Task: estimate the SCAN+rVV10 result for GaIr₃Sc₂ in #166 (remark: doubtful: it includes the strain energy of another functional's geometry).
Answer: ΔE_f -1.0 eV atom⁻¹

Task: estimate the PET-OMAD-S (machine-learned potential) result for Zr₂Hf₂Sc in #12.
Answer: ΔE_f 0.0 eV atom⁻¹

Q: What does HSE06 give for Cu₂AuAgCa₂Si₄ in #21?
A: The ΔE_f is -0.4 eV atom⁻¹.

Q: What does r²SCAN+rVV10 give for GaMgLiO₃ in #44 (remark: doubtful: it includes the strain energy of another functional's geometry)?
A: The ΔE_f is -2.5 eV atom⁻¹.

Q: What does PBEsol give for CdPb₃SSe₃ in #8?
A: The ΔE_f is -0.5 eV atom⁻¹.

Task: estimate the PET-OMAD-S (machine-learned potential) result for GaB3Sb2As2 in Cm.
Answer: ΔE_f 0.2 eV atom⁻¹

Q: What does r2SCAN give for Pb4HgS3Se2 in I4mm?
A: The ΔE_f is -0.6 eV atom⁻¹.

Q: What does MS0 give for Al₄CuCo in #166?
A: The ΔE_f is -0.3 eV atom⁻¹.

Task: estimate the MACE-MPA-0 (machine-learned potential) result for ordered Mg₀.₂₅Cd₁.₇₅C in #215.
Answer: ΔE_f 1.0 eV atom⁻¹

Task: estimate the r2SCAN result for SnCu₂MgTe₄ in #111.
Answer: ΔE_f -0.4 eV atom⁻¹

Q: What does LDA give for GaZnBaSi₂ in #119 (remark: doubtful: it includes the strain energy of another functional's geometry)?
A: The ΔE_f is -0.3 eV atom⁻¹.

Q: What does PET-OMAD-S (machine-learned potential) give for InLaTe₂ in #38?
A: The ΔE_f is -1.0 eV atom⁻¹.

Task: estimate the LDA result for ZrAuAg2 in I4/mmm (remark: doubtful: it includes the strain energy of another functional's geometry).
Answer: ΔE_f -0.2 eV atom⁻¹

Task: estimate the MS-PBEl result for BiVBaO₆ in #149.
Answer: ΔE_f -1.9 eV atom⁻¹

Q: What does PBEsol give for Al₃AuP₄ in #156?
A: The ΔE_f is -0.3 eV atom⁻¹.

Q: What does OFR2 give for AlScYIn in #216?
A: The ΔE_f is -0.5 eV atom⁻¹.

Task: estimate the PET-MAD-S 1.6 (machine-learned potential) result for Cu₄Si in #229.
Answer: ΔE_f 0.3 eV atom⁻¹

Task: estimate the r²SCAN-L result for Ta3Nb3Mo2WMn3 in Imm2 (remark: doubtful: it includes the strain energy of another functional's geometry).
Answer: ΔE_f -0.1 eV atom⁻¹

Q: What does r2SCAN give for SrSi2 in P63/mmc?
A: The ΔE_f is -0.4 eV atom⁻¹.
In the lab, SrSi2 (I41/amd) shows a formation enthalpy of -120.9 kJ/mol (298 K, Knudsen effusion mass spectrometry and weight loss).

Q: What does r²SCAN+SOC give for TiPSe in #71?
A: The ΔE_f is -1.1 eV atom⁻¹.

Q: What does rVV10 give for TaPt2S3Te2Se in Cm?
A: The ΔE_f is -0.5 eV atom⁻¹.

Q: What does MS2 give for ZnAuNiY in #160 (remark: doubtful: it includes the strain energy of another functional's geometry)?
A: The ΔE_f is -0.5 eV atom⁻¹.

Q: What does HSE06 give for AgTaWMo in Pmmm?
A: The ΔE_f is 0.4 eV atom⁻¹.

Task: estimate the MACE-MPA-0 (machine-learned potential) result for Ba2CuPtGe6 in Amm2.
Answer: ΔE_f -0.5 eV atom⁻¹